Computed values

* LaGeTaO$_{6}$ (P-31c, No. 163): r²SCAN (remark: without LO-TO splitting) highest Γ-point phonon frequency 760 cm⁻¹
* NaAgCdSiTe4 (I-4), on the lattice of NaAgZnSiTe4: HISS (remark: without LO-TO splitting) highest Γ-point phonon frequency 391 cm⁻¹
* Pb$_{5}$Sn$_{3}$Se$_{8}$ (R-3m, No. 166): r²SCAN (remark: without LO-TO splitting) highest Γ-point phonon frequency 152 cm⁻¹
* As3Cd2KZn2 (R-3m, No. 166): SevenNet-l3i5 (machine-learned potential) (remark: without LO-TO splitting) highest Γ-point phonon frequency 208 cm⁻¹
* RbBaSrO$_{6}$I (R3, No. 146), on the lattice of CsBaSrO6I: r²SCAN (remark: without LO-TO splitting) highest Γ-point phonon frequency 684 cm⁻¹
* Cu3Au-type Pt$_{3}$In, +2.25% uniaxial strain along [111], other dimensions held: HSE (remark: without LO-TO splitting) highest Γ-point phonon frequency 176 cm⁻¹
* LiAsF6 (C2/m): r²SCAN (remark: without LO-TO splitting) highest Γ-point phonon frequency 692 cm⁻¹; vs measured: LiAsF6 (R-3): highest zone-centre phonon = 712 cm⁻¹ (powder, infrared absorption)
* CaPtSiGe$_{2}$ (I4mm, No. 107), -1.2% biaxial strain in the (110) plane: GGA-PBEsol (remark: without LO-TO splitting) highest Γ-point phonon frequency 384 cm⁻¹
* NiAu4Cu2 (I4/mmm): SevenNet-0 (machine-learned potential) (remark: without LO-TO splitting) highest Γ-point phonon frequency 218 cm⁻¹
* InZn3GaSe6 (R3m): PET-OMAD-S+D3(BJ) (machine-learned potential) (remark: without LO-TO splitting) highest Γ-point phonon frequency 271 cm⁻¹
* Hf3GeO8 (Immm): GGA-PBEsol (remark: without LO-TO splitting) highest Γ-point phonon frequency 804 cm⁻¹
* Rb$_{2}$AuAs (Cmcm, No. 63): PET-OMAD-S+D3(BJ) (machine-learned potential) (remark: without LO-TO splitting) highest Γ-point phonon frequency 219 cm⁻¹
* CsK2I3 (P-3m1): LDA (remark: without LO-TO splitting) highest Γ-point phonon frequency 138 cm⁻¹
* ordered Ba$_{0.5}$Sr$_{0.5}$F (R-3m, No. 166), -1.5% biaxial strain in the (0001) plane: r²SCAN (remark: without LO-TO splitting) highest Γ-point phonon frequency 282 cm⁻¹
* YScZr (P3m1, No. 156): r²SCAN (remark: without LO-TO splitting) highest Γ-point phonon frequency 185 cm⁻¹
* TiGaSi (Cmcm, No. 63), -0.8% uniaxial strain along [010]: r²SCAN (remark: without LO-TO splitting) highest Γ-point phonon frequency 401 cm⁻¹